At the DFT-PBEsol level, Nb4RuSb4 [I4/m] shows an atomic volume of 20.6 Å^3/atom.

At the r2SCAN+rVV10 level, InBH4 [F-43m] shows an atomic volume of 12.4 Å^3/atom.

At the DFT (r2SCAN) level, NiSiS [Pca2_1] shows an atomic volume of 13.9 Å^3/atom.

According to r2SCAN+rVV10, LiMgSn [P6_3/mmc] has an atomic volume of 20.6 Å^3/atom.

At the r2SCAN+D4 level, Nb2TeSeCl2 [P3m1] shows an atomic volume of 22.6 Å^3/atom.

At the hybrid DFT (HSE06) level, LiBO2 [I-42d] shows an atomic volume of 7.1 Å^3/atom. Experiment gives LiBO2 (P21/c) a volume of 9.26 Å³/atom (diffraction).

According to DFT (r2SCAN), HgPb5Sn2 [P4/mmm] has an atomic volume of 29.4 Å^3/atom.

According to DFT (r2SCAN), Ta2Pt3Se8 [Pbam] has an atomic volume of 23.3 Å^3/atom.

At the DFT (r2SCAN) level, Mg2SnS4 [I-4] shows an atomic volume of 24.8 Å^3/atom.

According to hybrid DFT (HSE06), CsAsSe2 [Cm] has an atomic volume of 46.0 Å^3/atom. As measured, CsAsSe2 (Pbca) has a volume of 34.04 Å³/atom (diffraction).

At the r2SCAN+U level, LiAg2CoF6 [I4/m] (NSP calculation) shows an atomic volume of 11.3 Å^3/atom.

At the DFT (r2SCAN) level, CdSb2O6 [P-31m] shows an atomic volume of 12.8 Å^3/atom.

At the DFT (r2SCAN) level, Hg2HfF6 [R3m] shows an atomic volume of 21.4 Å^3/atom.

At the DFT (r2SCAN) level, Na3Sc(BO3)2 [Pnnm] shows an atomic volume of 11.7 Å^3/atom. In experiments on Na3Sc(BO3)2 (P21/c), the volume is 11.13 Å³/atom (153 K, diffraction).

According to DFT (r2SCAN), K2Y2As2O [I4/mmm] has an atomic volume of 26.3 Å^3/atom.

At the HSE06+D3 level, CuAlBr4 [P-42c] shows an atomic volume of 27.5 Å^3/atom. When it is measured, the volume is 29.04 Å³/atom (293 K, diffraction).